DFT results

YLa2Ga3 (P4/mmm) was studied in OFR2, where its volume per atom equals 24.5 A^3/atom.

Within rVV10, ZrSn2S5Se (#156) (-1.6% biaxial strain in the (0001) plane) is found to have a volume per atom of 23.5 A^3/atom.

Within PBEsol, Ba3GeSn2O9 (P-3m1) is found to have a volume per atom of 13.2 A^3/atom.

Within BEEF-vdW, Mg6IrAg2 (#164) is found to have a volume per atom of 19.0 A^3/atom.

Within optB88-vdW, PbHg4SeTe4 (#160) is found to have a volume per atom of 38.3 A^3/atom.

Sn2InN (R-3m) was studied in MACE-MPA-0 (machine-learned potential), where its volume per atom equals 21.7 A^3/atom.

cubic zinc dioxide was studied in PBEsol, where its volume per atom equals 9.7 A^3/atom.

Rb2ZrClI3Br2 (#8) (+2% uniaxial strain along [001]) was studied in vdW-DF3-opt2, where its volume per atom equals 37.1 A^3/atom.

Mg2CdHgS3Se (Pm) was studied in MACE-MPA-0 (machine-learned potential), where its volume per atom equals 25.9 A^3/atom.

Within SevenNet-l3i5 (machine-learned potential), HfTiB4 (Pmmm) is found to have a volume per atom of 9.3 A^3/atom.

TaSn3S4Se4 (#156) was studied in SCAN+rVV10, where its volume per atom equals 24.6 A^3/atom.

Within HSE06+D3(BJ), GeO2 (P-3m1) is found to have a volume per atom of 10.6 A^3/atom. In the lab, GeO2 (P42/mnm) shows a volume of 9.26 Å³/atom (diffraction).

Nb3Ta2Mo2 (#166) was studied in PBEsol, where its volume per atom equals 16.8 A^3/atom.

epsilon-Ti2N (P42/mnm) was studied in SG4, where its volume per atom equals 12.0 A^3/atom. In the lab, it shows a volume of 12.37 Å³/atom (diffraction).

Within LDA, Cd2HgO3 (#166) is found to have a volume per atom of 14.6 A^3/atom.

NbZr3C4 (#47) was studied in vdW-DF2, where its volume per atom equals 13.2 A^3/atom.

Rb3KH4 (#65) was studied in PET-OMat-S (machine-learned potential), where its volume per atom equals 26.6 A^3/atom.

Within PBEsol, MgMnNi2C (#123) (remark: not the ground state) is found to have a volume per atom of 10.9 A^3/atom.

Within MACE-MPA-0 (machine-learned potential), NiAu3 (P4/mmm) (-1.5% biaxial strain in the (001) plane) is found to have a volume per atom of 16.2 A^3/atom.

Within SOGGA11, ReNbB2 (#38) is found to have a volume per atom of 10.8 A^3/atom.

Within r2SCAN+rVV10, CaNiCu4 (#187) is found to have a volume per atom of 14.2 A^3/atom.

Within N12-SX, AgIn3As2Se2 (#115) is found to have a volume per atom of 28.3 A^3/atom.

Within WC, GaAl5SbAs5 (#156) is found to have a volume per atom of 23.9 A^3/atom.

Within HSE06, MgZr3 (I4/mmm) is found to have a volume per atom of 22.5 A^3/atom.